| formula | space group | system | theory | remark | volume [Å³ per atom] | measured |
|---|---|---|---|---|---|---|
| monoclinic Rb2InGaAs2O | Cm, #8 | at 1 GPa | PET-OMAD-S+D3(BJ) (machine-learned potential) | - | 23.4 | - |
| monoclinic Rb4Te3Se | Pm, #6 | +1.5% biaxial strain in the (001) plane | HSE | - | 40.5 | - |
| orthorhombic LaPtGe2 | Cmcm, #63 | +1.2% uniaxial strain along [010] | r²SCAN | - | 21.2 | - |
| hexagonal iron diboride (FeB2) | P6/mmm, #191 | - | PET-OMat-S (machine-learned potential) | - | 7.3 | volume = 8.12 Å³/atom (diffraction) |
| rhombohedral YPdAu4 | R3m, #160 | - | SG4 | - | 18.4 | - |
| trigonal Ti2Co8NiGa | P3m1, #156 | - | GGA-PBEsol | - | 11.5 | - |
| tetragonal Sr3AsClBr2 | P4/mmm, #123 | -1% biaxial strain in the (001) plane | LAK | - | 34.0 | - |
| Mg2Pb4I11Br | Pm | - | r2SCAN+rVV10 | - | 38.8 | - |
| TaGe2 | I4/mmm | - | optB86b-vdW | - | 16.4 | TaGe2 (P6222): volume = 15.79 Å³/atom (diffraction) |
| orthorhombic Co5Al6 | Immm, #71 | - | r2SCAN+rVV10 | - | 12.1 | - |
| rhombohedral Cs3K2AgSb2 | R-3m, #166 | -2.4% biaxial strain in the (10-10) plane | r²SCAN | - | 40.5 | - |
| trigonal LiHf2Cl6 | P-31m, #162 | at 2 GPa | GGA-PBEsol | - | 20.0 | - |
| La3Hg2Sn4 | C2/m | - | HSEsol+SOC | - | 28.1 | - |
| rhombohedral Mg4Zn3O7 | R-3m, #166 | R-3m order with 14% unlike pairs | r²SCAN | - | 9.5 | - |
| tetragonal LiO2Cl | P42/ncm, #138 | - | BEEF-vdW | doubtful: it relaxed to a cell whose proportions differ from the given one's by over 8% | 15.7 | volume = 14.35 Å³/atom (293 K, diffraction) |
| monoclinic Ru3Ni7 | C2/m, #12 | - | GGA-PBEsol | - | 11.3 | - |
| monoclinic NbZnI4 | C2/m, #12 | - | rev-vdW-DF2 | - | 31.6 | - |
| cubic Cr6IrRh | Pm-3, #200 | - | GGA-PBEsol | - | 12.0 | - |
| tetragonal MgGe2 | P42/mnm, #136 | - | rev-vdW-DF2 | - | 25.3 | - |
| TiAl3-type VPt3 | - | +2.4% biaxial strain in the (001) plane | SevenNet-0 (machine-learned potential) | - | 15.2 | unstrained VPt3 (I4/mmm): volume = 14.36 Å³/atom (diffraction) |
| monoclinic Tl2Te5 | C2/m, #12 | - | GGA-PBEsol | - | 33.0 | - |
| tetragonal Ca2VInAl2S8 | P-42m, #111 | - | r²SCAN | - | 23.1 | - |
| WB2 | R-3m | - | r2SCAN+SOC | - | 9.5 | WB2 (P6/mmm): volume = 8.03 Å³/atom (diffraction) |
| LuMn2B6 | Immm | - | SevenNet-l3i5 (machine-learned potential) | - | 9.0 | - |
| orthorhombic SnGe2SiO8 | Cmmm, #65 | -1.6% uniaxial strain along [010] | rigid-ion Morse (force field) | - | 9.6 | - |
| monoclinic Re2MoTe6 | C2/m, #12 | - | r2SCAN+rVV10 | - | 25.2 | - |
| pyrite-type SiP2 | Pa-3 | - | SevenNet-0 (machine-learned potential) | - | 15.8 | volume = 15.36 Å³/atom (diffraction) |
| Ge5Te7 | C2/m | - | r²SCAN | - | 28.2 | - |
| tetragonal Ba3SrNi2Bi2O12 | P-4m2, #115 | - | GGA-PBEsol | - | 13.3 | - |
| trigonal Co2Ga2Se5 | P-3m1, #164 | at 4.5 GPa | r2SCAN+rVV10 | - | 19.1 | - |
| triclinic ZnIn3AsSe4 | P1, #1 | P1 order with 44% unlike pairs | HSE | - | 28.2 | - |
| Y2SeH4 | R-3m | - | vdW-DF-C09 | - | 12.2 | - |